crystal; symmetry; system; functional; remark; result; experimental value
rutile germanium(IV) oxide; -; -2% isotropic strain within the (001) plane; GW (G0W0@PBE); -; calculated smallest direct gap 3.363 eV; unstrained GeO2 (rutile, P42/mnm): band gap 4.68 eV
BaNbMnAs2; I-4m2; -; GGA-PBEsol; -; "density of states within about 0.2 eV of the Fermi level 0.496 states/eV per atom; spin polarisation near the Fermi level -25.37 %; largest spin moment on one atom 2.631 μB"; -
C3Si2; R3m; -; GGA-PBEsol; -; calculated band gap 0.20 eV; -
Al3SbAs2; I-4m2; -; PET-MAD-S 1.6 (machine-learned potential); -; volume 25.0 Å³/atom; -
TiRu2Ag; P4/mmm; -; GGA-PBEsol; -; "density 10.08 g/cm³; mean distance to the nearest neighbour 2.625 Å; lattice constant a 3.060 Å; lattice constant c 6.295 Å; mean distance from the Ag site to its 8 nearest neighbours 2.789 Å"; -
PdAuSn8; C222; -; PET-MAD-S 1.6 (machine-learned potential); -; formation energy -0.06 eV/atom; -
Sr2TiMnO6; P4/mmm; -; PET-OMat-S (machine-learned potential); not the ground state; volume 12.0 Å³/atom; -
P-aurous bromide; -; +2.4% isotropic strain within the (001) plane; GGA-PBE; -; calculated smallest direct gap 1.631 eV; -
MoAsBr; R3m; -; PBE+D3(BJ); doubtful; static dielectric constant 22.8; -
ScGaN2; P4/mmm; +1.5% isotropic strain within the (001) plane; PET-OMat-S (machine-learned potential); -; volume 11.0 Å³/atom; -
Ag3Cu2Cl5; C2/m; -; r²SCAN; doubtful: it includes the strain energy of another functional's geometry; formation energy -0.55 eV/atom; -
Hf3CN2; P2_1/m; +2% biaxial strain parallel to (001), zero out-of-plane strain; GGA-PBEsol; -; "density of states within about 0.4 eV of the Fermi level 0.260 states/eV per atom; energy relative to the unstrained cell 18.18 meV/atom; mean in-plane stress, positive in tension 12.18 GPa"; -
B1 muriate of potash; -; at 4 gigapascals; r²SCAN+rVV10; -; volume 26.5 Å³/atom; KCl (Fm-3m) at ambient pressure: volume 30.94 Å³/atom (diffraction)
Hg2SeTe; R3m; -; PET-MAD-S 1.6+D3(BJ) (machine-learned potential); -; volume 32.0 Å³/atom; -
tungsten(IV) sulfide; P6_3/mmc; -; vdW-DF-cx; -; volume 17.7 Å³/atom; volume 17.68 Å³/atom (diffraction)
SnGeSSe; Pm; -; r²SCAN+rVV10; -; calculated band gap 0.83 eV; -
Mn2SbPSe6; R3; -; rVV10; -; "lattice constant a 6.559 Å; lattice constant c 19.55 Å; density 5.036 g/cm³; mean distance to the nearest neighbour 2.464 Å; shortest distance from Se to its first shell of neighbours 2.314 Å; longest distance from Se to its first shell of neighbours 2.746 Å"; -
PdPtSe2S2; -; sheet, +2.25% uniaxial strain along the shortest lattice vector, other dimensions fixed; GGA-PBE; -; calculated smallest direct gap 1.349 eV; -
PtNiAl3; P3m1; -; GGA-PBEsol; without LO-TO splitting; highest zone-center phonon frequency 383 cm-1; -
Ga2S2Te; I41md; at 2 GPa; PET-OMat-S+D3(BJ) (machine-learned potential); without LO-TO splitting; highest zone-center phonon frequency 397 cm-1; -
HfTi3N4; C2/m; +4.5% biaxial strain in the (001) plane; PET-OMat-S (machine-learned potential); -; "energy relative to the unstrained cell 57.44 meV/atom; mean in-plane stress, positive in tension 19.03 GPa"; -
iron(III) tellurate; P4_2/mnm; -; r²SCAN; -; calculated gap between filled and empty bands at the mesh's k-points, which can be wider than the band gap (0 if under 0.1 eV) 1.46 eV; -
TaN; P-62m; +2% biaxial strain in the (0001) plane; PET-OMAD-S (machine-learned potential); -; volume 11.6 Å³/atom; unstrained TaN (P-62m): volume 11.34 Å³/atom (diffraction)
lonsdaleite elemental silicon; -; +2.4% isotropic strain within the (0001) plane; SCC-DFTB (tight binding); -; lowest optical phonon at the zone centre (negative if imaginary) 126.8 cm⁻¹; -
InAlPSb; Pmm2; -; MACE-MPA-0 (machine-learned potential); -; bulk modulus 60 GPa; -
trigonal tellurium; -; -; r²SCAN+D3(BJ); -; calculated band gap 0.29 eV; band gap 0.33 eV (hexagonal)
InSc3Al2N6; P3m1; -; DFT-LDA; -; hole mass (harmonic mean over directions) 0.628 m_e; -
MnNi2Cu; Cmmm; uniaxial [100] strain of -0.5%; PET-OMat-S (machine-learned potential); doubtful: it relaxed to a cell whose proportions differ from the given one's by over 8%; volume 11.6 Å³/atom; -
cesium strontium bromide; P1; at 4 gigapascals; PBE+D3(BJ); doubtful; hole mass (harmonic mean over directions) 1.410 m_e; -
magnesium metasilicate; C2/m; -1.5% isotropic strain within the (100) plane; DFT-LDA; -; "energy relative to the unstrained cell 5.434 meV/atom; mean in-plane stress, positive in tension -5.787 GPa"; -
Se; C2/m; -; LDA (VWN); doubtful: it includes the strain energy of another functional's geometry; energy relative to the P3121 structure 74.04 meV/atom; -
WRe3; P4/mmm; -; GGA-PBE; -; formation energy 0.20 eV/atom; -